Calculated properties

According to DFT-r2SCAN, Au2Al2SeS3 (Cm) has a mean electron mass of 0.49 m_e.
According to HSEsol+SOC, TiZn3 (P4/mmm) has a volume of 14 Å³/atom. When TiZn3 (Pm-3m) is measured, the volume is 15.20 Å³/atom (diffraction).
At the DFT-PBEsol level, trigonal TlGeGaF<sub>6</sub> (P3, trigonal) shows a bulk modulus of 21 GPa.
According to DFT-PBEsol, Rb2Cu2HfS4 (C222) (+3% uniaxial strain along [001], other dimensions held) has a lowest optical phonon at the zone centre (negative if imaginary) of 49.21 cm⁻¹.
According to CAM-B3LYP, orthorhombic C<sub>4</sub>N<sub>6</sub> (Cmce, orthorhombic) (at 2 GPa) has a calculated smallest direct gap of 6.204 eV.
At the v2-sregTM level, orthorhombic molybdenum vanadium carbide (MoV<sub>3</sub>C<sub>4</sub>) (Pmm2, orthorhombic) shows a density of states within about 0.2 eV of the Fermi level of 0.718 states/eV per atom.
At the DFT-r2SCAN level, tetragonal LaTi<sub>2</sub>Al<sub>4</sub> intermetallic (I4/mmm, tetragonal) shows an energy of formation of -0.4 eV/atom.
According to r2SCANh, rhombohedral Ca<sub>2</sub>STe (R3m, rhombohedral) has a calculated smallest direct gap of 3.294 eV.
At the DFT-r2SCAN level, orthorhombic cesium peroxide (Cmce, orthorhombic) shows a longest distance from O to its first shell of neighbours of 1.494 Å.
According to DFT-HSE06, monoclinic H<sub>2</sub>Pb<sub>2</sub>SOI<sub>2</sub> (Cm, monoclinic) has a calculated smallest direct gap of 2.708 eV.
At the DFT-HSE06 level, monoclinic silver zinc aluminum sulfide (AgZnAlS<sub>3</sub>) (Cm, monoclinic) (on the lattice of AgZnGaS3) shows a calculated band gap of 2.4 eV.
At the HSE06+D3(BJ) level, trigonal In<sub>2</sub>GaTeSe<sub>2</sub> (P3m1, trigonal) (+1.6% uniaxial strain along [11-20], other dimensions held) shows a calculated smallest direct gap of 0.705 eV.